DFT results

According to r²SCAN, SrBF5 (P21) has a volume of 15 Å³/atom.
At the r2SCAN+U+rVV10 level, Mn2NiCl6 (P2/m) shows a volume of 21 Å³/atom.
At the r²SCAN level, cesium chlorochromate (Pnma) shows a volume of 22 Å³/atom.
Experiment gives K3BP2 (C2/c) a volume of 29.20 Å³/atom (diffraction). At the GGA-PBE level, K3BP2 (R-3c) shows a volume of 31 Å³/atom.
According to GGA-PBEsol, SnCoNi2 (Cmcm) has a volume of 12 Å³/atom.
At the r2SCAN+U level, Mn3Rb2F12 (R-3m) shows a volume of 16 Å³/atom.
At the r2SCAN+rVV10 level, InScNa2Br6 (C2/m) shows a volume of 29 Å³/atom.
At the r²SCAN level, Al2Ni4KAs2 (I4/mmm) shows a volume of 16 Å³/atom.
According to r²SCAN, Au2Ag3Rb2 (R-3m) has a volume of 29 Å³/atom.
According to r²SCAN, manganese monogermanide (P4/mmm) has a volume of 15 Å³/atom.
According to r²SCAN, Eu2FeP2 (Ibam) has a volume of 23 Å³/atom.
In the lab, PNCl2 (Pnma) shows a volume of 22.48 Å³/atom (120 K, diffraction). According to rev-vdW-DF2, phosphonitrilic chloride (Pna21) has a volume of 22 Å³/atom.
At the r2SCAN+U level, VPdF6 (P-1) shows a volume of 13 Å³/atom.
According to r2SCAN+rVV10, KH4F5 (C2/m) has a volume of 11 Å³/atom.
At the r2SCAN+D4 level, As3NS4Br2 (Cm) shows a volume of 27 Å³/atom.
At the r²SCAN level, TcIrF8 (C2/c) shows a volume of 13 Å³/atom.
As measured, YPtSb (F-43m) has a volume of 23.05 Å³/atom (diffraction). At the r²SCAN level, yttrium platinum antimonide (P63mc) shows a volume of 22 Å³/atom.
According to HSEsol, LuTlFr2Cl6 (Fm-3m) has a volume of 35 Å³/atom.
At the r²SCAN level, RuHfSi (Ima2) shows a volume of 15 Å³/atom.
As measured, WCl6 (R-3) has a volume of 25.50 Å³/atom (diffraction). According to r2SCAN+rVV10, WCl6 (R-3) has a volume of 25 Å³/atom.
Measurements on LuOBr (P4/nmm) find a volume of 19.73 Å³/atom (293 K, diffraction). According to HSEsol, lutetium oxybromide (P4/nmm) has a volume of 20 Å³/atom.
According to r2SCANh, TiZrSr2O6 (Fm-3m) has a volume of 13 Å³/atom.
According to r2SCAN+rVV10, Pd3Rb2Se4 (Fmmm) has a volume of 26 Å³/atom.
At the r²SCAN level, OsAlO4 (P2/c) shows a volume of 10 Å³/atom.